| formula | symmetry | system | observed | functional | remark | result |
|---|---|---|---|---|---|---|
| Ti4WZn3 | P4/mmm | - | - | rev-vdW-DF2 | - | mean density of states in a window of roughly ±0.2 eV centred on EF 0.735 states/eV per atom |
| Ru7Al2 | No. 164 | - | - | PET-OMat-S (machine-learned potential) | - | average volume per atom 14.0 Å3/atom |
| Br2ICl | C2/m | +3% biaxial strain in the (001) plane, other dimensions held | - | TPSSh | - | calculated smallest valence-to-conduction band gap at the same k-point 2.119 eV |
| TaV4CN4 | No. 156 | - | - | DFT (r2SCAN) | - | ΔHf -1.09 eV/atom |
| AgZrTa | No. 67 | - | - | hybrid DFT (HSE06) | doubtful: it includes the strain energy of another functional's geometry | ΔHf 0.08 eV/atom |
| BaBiO2I | I4mm | - | BaBiO2I (Cmcm): volume 24.69 Å³/atom (diffraction) | r²SCAN-L | - | average volume per atom 24.7 Å3/atom |
| HfTiO4 | I41md | - | - | DFT (LDA) | - | calculated smallest valence-to-conduction band gap at the same k-point 2.479 eV |
| ScLa2 | No. 15 | - | - | hybrid DFT (HSE06) | - | calculated energy band gap 0.00 eV |